Computed values

TiRuRhIn (P4/mmm, No. 123)
functional: r2SCAN
ΔHf: -0.7 eV/atom

NiAs-type PtSn (P63/mmc)
functional: r2SCAN
ΔHf: -0.6 eV/atom
observed: formation enthalpy -117 kJ/mol, or -0.607 eV per atom (give or take 0.022, at 298 K, by direct calorimetry)

CsIO2F2 (Pca21)
functional: r2SCAN+rVV10
ΔHf: -1.6 eV/atom

AgO (P4_2/mmc, No. 131)
functional: PBEsol
ΔHf: -0.1 eV/atom
observed: Ag2O2 (P21/c): formation enthalpy -5.8 kcal/mol, or -0.0629 eV/atom (298 K)

TiPt2 (Immm)
functional: r2SCAN
ΔHf: -0.9 eV/atom

B2 CoAl (Pm-3m)
functional: PBEsol
ΔHf: -0.6 eV/atom
observed: formation enthalpy -113 kJ/mol, or -0.585 eV/atom

Tl3InCl4 (P4mm, No. 99)
functional: r2SCAN+rVV10
ΔHf: -1.2 eV/atom

CdI2-type Zn(OH)2
functional: r2SCAN+rVV10
ΔHf: -1.3 eV/atom
observed: Zn(OH)2 (amorphous): formation enthalpy -153.5 kcal/mol (291 K)

V7Pt (Im-3m, No. 229)
functional: r2SCAN
ΔHf: -0.2 eV/atom

L12 HfAl3
functional: r2SCAN
ΔHf: -0.4 eV/atom
observed: HfAl3 (I4/mmm): formation enthalpy -148 kJ/mol (give or take 0.021, at 300 K, by direct drop calorimetry)

VCrSi4 (Cmmm, No. 65)
functional: r2SCAN
ΔHf: -0.3 eV/atom

S2O5 (P-1, No. 2)
functional: r2SCAN+rVV10
ΔHf: -1.1 eV/atom

Sr2CuO2Cl2 (I4/mmm)
functional: r2SCAN
ΔHf: -2.4 eV/atom

CsBrCl2 (R-3m, No. 166)
functional: r2SCAN+rVV10
ΔHf: -1.3 eV/atom

CdIn2SnTe4 (I222)
functional: r2SCAN+rVV10
ΔHf: -0.3 eV/atom

CaGa2SiO6 (P2_1, No. 4)
functional: r2SCAN
ΔHf: -2.6 eV/atom

NbSiAs (P4/nmm, No. 129)
functional: PBEsol
ΔHf: -0.7 eV/atom

YbAgGe (P-62m, No. 189)
functional: r2SCAN
ΔHf: -0.6 eV/atom

LiMg2ReO6 (R3, No. 146)
functional: r2SCAN
ΔHf: -2.3 eV/atom

K2PbCl6 (P-3)
functional: r2SCAN+rVV10
ΔHf: -1.6 eV/atom

TlTaS3 (Pnma, No. 62)
functional: r2SCAN+rVV10
ΔHf: -1.0 eV/atom

(NF4)(BF4) (P-43m, No. 215)
functional: optB86b-vdW
ΔHf: -1.5 eV/atom

CaNiZnSi (Cmcm, No. 63)
functional: r2SCAN
ΔHf: -0.5 eV/atom

WS4 (Pmmm)
functional: r2SCAN+rVV10
ΔHf: 0.0 eV/atom

LaPaPd2Si6 (P4mm)
functional: r2SCAN
ΔHf: -0.6 eV/atom

In2TiOF4 (Pnma, No. 62)
functional: r2SCAN+rVV10
ΔHf: -2.7 eV/atom

CsBaSb (P-6m2, No. 187)
functional: r2SCAN+rVV10
ΔHf: -0.7 eV/atom

BaHgTiSe4 (Ama2, No. 40)
functional: r2SCAN
ΔHf: -1.3 eV/atom

2H-NbTe2 (P6_3/mmc, No. 194)
functional: r2SCAN+rVV10
ΔHf: -0.5 eV/atom

HoBi (Fm-3m)
functional: r2SCAN+rVV10
ΔHf: -1.1 eV/atom
observed: formation enthalpy -220.6 kJ/mol (powder, 298 K, Knudsen effusion mass spectrometry)

IrBe3 (I4/mmm, No. 139)
functional: r2SCAN
ΔHf: -0.4 eV/atom

ordered Rb0.5K0.5TaO3 (P4/mmm, No. 123)
functional: r2SCAN
ΔHf: -2.9 eV/atom